{"compound": "MnSc2VO6", "space_group": "R3", "method": "r²SCAN", "volume per atom [Å3/atom]": 11}
{"compound": "RbOH", "space_group": "P4mm", "method": "r2SCAN+rVV10", "volume per atom [Å3/atom]": 15}
{"compound": "monoclinic cesium tetrathiotungstate", "space_group": "Pm, #6", "method": "r2SCAN+rVV10", "volume per atom [Å3/atom]": 34, "measured": "Cs2WS4 (Pnma): volume 33.20 Å³/atom (170 K, diffraction)"}
{"compound": "inverse spinel diiron nickel tetraoxide", "space_group": "Imma, #74", "method": "GGA-PBE", "volume per atom [Å3/atom]": 10}
{"compound": "orthorhombic Sr₂Ru₂GeN", "space_group": "Immm, #71", "method": "r²SCAN", "volume per atom [Å3/atom]": 21}
{"compound": "TlCdSbTe3", "space_group": "Cc", "method": "r2SCAN+rVV10", "volume per atom [Å3/atom]": 33}
{"compound": "tetragonal Bi₂AuO₂I₃", "space_group": "P4/nmm, #129", "method": "r2SCAN+rVV10", "volume per atom [Å3/atom]": 26}
{"compound": "monoclinic lithium scandium double tungstate", "space_group": "P2, #3", "method": "r²SCAN", "volume per atom [Å3/atom]": 11}
{"compound": "Li4NiCu7Si4", "space_group": "P-43m", "method": "r²SCAN", "volume per atom [Å3/atom]": 11}
{"compound": "hexagonal Pd₆Sn₂Ge", "space_group": "P6̄2m, #189", "system": "no spin", "method": "r²SCAN", "volume per atom [Å3/atom]": 16}
{"compound": "tetragonal Th₃O₄S₂", "space_group": "I4/mmm, #139", "method": "r2SCAN+rVV10", "volume per atom [Å3/atom]": 17}
{"compound": "tetragonal LiTcAs", "space_group": "P4/nmm, #129", "method": "r²SCAN", "volume per atom [Å3/atom]": 17}
{"compound": "rhombohedral NH₄MnAs₃S₆", "space_group": "R3, #146", "method": "r²SCAN", "volume per atom [Å3/atom]": 18, "measured": "volume 17.63 Å³/atom (93 K, diffraction)"}
{"compound": "orthorhombic MgCoFeO₄", "space_group": "Imma, #74", "method": "r2SCAN+U", "volume per atom [Å3/atom]": 10}
{"compound": "monoclinic NiSnO₂(OH)₂", "space_group": "Pc, #7", "method": "r2SCAN+rVV10", "volume per atom [Å3/atom]": 10}
{"compound": "triclinic Ba₈Mn₁₃Pd₃O₄₀", "space_group": "P1̄, #2", "method": "r2SCAN+U", "volume per atom [Å3/atom]": 13}
{"compound": "rhombohedral CoTiAs₂O₆", "space_group": "R3, #146", "method": "r2SCAN+U", "volume per atom [Å3/atom]": 14}
{"compound": "cubic Lu₂Sc₂ReNi₃", "space_group": "Pn3̄m, #224", "method": "r²SCAN", "volume per atom [Å3/atom]": 17}
{"compound": "half-Heusler LiMgSb", "space_group": "F4̄3m, #216", "method": "r2SCAN+rVV10", "volume per atom [Å3/atom]": 24}
{"compound": "SrFe2Se4", "space_group": "Ama2", "method": "r2SCAN+rVV10", "volume per atom [Å3/atom]": 26}
{"compound": "Na3CoF6", "space_group": "P-1", "method": "r2SCAN+U", "volume per atom [Å3/atom]": 13}
{"compound": "tetragonal AgSrSeF", "space_group": "P4/nmm, #129", "method": "r²SCAN", "volume per atom [Å3/atom]": 20}
{"compound": "RbAlAsH", "space_group": "P3m1", "method": "r²SCAN", "volume per atom [Å3/atom]": 23}
{"compound": "orthorhombic NaPd₃Si₂", "space_group": "Imm2, #44", "method": "r²SCAN", "volume per atom [Å3/atom]": 16}